Compound; Space group; Method; Result; experimental value
BeO; Fm-3m; DFT (PBEsol); formation energy -2.40 eV per atom; BeO (bromellite, P63mc): formation enthalpy = -145.7 kcal/mol
delafossite silver indium oxide; -; HSE06@PBE; theoretical smallest direct gap 2.551 eV; smallest direct gap = 3.0 eV (3-layer polytype, powder, diffuse reflectance)